Computed values

## HfZrO4 [P21/c], (001) surface, 10.7 Å film
HSE03 results
calculated band gap: 4.9 eV

## TiGeO₄ [Cmmm, No. 65], (100) surface plane, film thickness 12.8 Å
B3LYP results
calculated band gap: 3.5 eV

## ordered Al₀.₅Ga₀.₅P₀.₅As₀.₅ [Pm, No. 6]
DFT-LDA results
calculated band gap: 1.2 eV

## Pb5S4Se [Immm]
revTPSS results
calculated band gap: 0.2 eV

## AgAlCl₄ [C2/m, No. 12], 2D sheet, 1-layer slab
PBE+D3 results
calculated band gap: 3.5 eV

## ordered Sc₀.₅Al₀.₅N [P4/mmm, No. 123], (110) surface plane, film thickness 8.6 Å
HSE06 hybrid DFT results
calculated band gap: 2.5 eV

## MnZnCl₄, 2D sheet
DFT (PBE) results
calculated band gap: 1.9 eV

## ordered GaP₀.₅As₀.₅ [P3m1, No. 156], (112̄0) surface plane, film thickness 7.8 Å
PBE+D3(BJ) results
calculated band gap: 1.5 eV
lab value: bulk GaP0.5As0.5 (alloy, F-43m): band gap 2.0 eV (300 K)